Calculated properties

Experiment gives BaAg2SiS4 (I-42m) a band gap of 2.2 eV (powder, diffuse reflectance). We ran HSE06 hybrid DFT on BaAg2SiS4 [I222] and found that its calculated electronic band gap is 1.9 eV.

We ran r2SCAN+U on Sr5Mn5O13 [#83] and found that its G-modulus is 86 GPa and its Young modulus is 213 GPa.

In the lab, GaP (F-43m) shows a band gap of 2.35 eV. We ran QSGW on zinc-blende gallium phosphide and found that its calculated electronic band gap is 2.6 eV.

We ran r2SCAN+rVV10 on the (010) surface of La5As4Se [Immm] and found that its E_surf is 0.8 J m-2.

When rhenium ditelluride [#2] is calculated with HSE06+D3, the atomic volume is 24 Å^3/atom.

We ran r2SCAN+rVV10 on Zr3Ni3Sb4 (1 1 1) [#220] (non-spin-polarized) (remark: may be polar) and found that its E_surf is 1.7 J m-2.

When LiAuS (1 3 1) [#70] is calculated with r2SCAN+rVV10, the E_surf is 0.6 J m-2.

When half-Heusler TiNiSb (1 0 0) is calculated with r2SCAN meta-GGA, the electron work function is 4.0 eV.

When ordered Cd0.8Zn0.2Te [#160] is calculated with r2SCAN+rVV10, the G-modulus is 15 GPa and the Young modulus is 40 GPa.

When the Zn_i defect in ordered AlSb0.5As0.5 [#115] is calculated with the study of a defect in DD-RSH-CAM (on r2SCAN+rVV10's structures), the E_C − E_D (DD-RSH-CAM) is 0.34 eV and the DD-RSH-CAM depth of the defect's deepest level from the nearer band edge is 0.61 eV.

We ran HSE06 hybrid DFT on PbGa2O4 [#40] and found that its ΔE_f is -1.7 eV per atom.

When BaNiAl4 [#63] is calculated with r2SCAN meta-GGA, the ΔE_f is -0.3 eV per atom.

When HgGaAlO4 [#74] is calculated with r2SCAN meta-GGA, the bulk elastic modulus is 181 GPa.

We ran r2SCAN meta-GGA on Ca6MnO8 [#225] and found that its G-modulus is 77 GPa and its Young modulus is 189 GPa.

We ran r2SCAN+rVV10 on Ba2ZnO3 [C2/c] and found that its self-trapped hole (STH) level above E_v is 0.82 eV and its hole self-trapping energy is 0.37 eV.

When Co2GaSn [Fm-3m] is calculated with r2SCAN meta-GGA, the formation energy E_f of the most favorable swap defect between two different elements is 0.23 eV.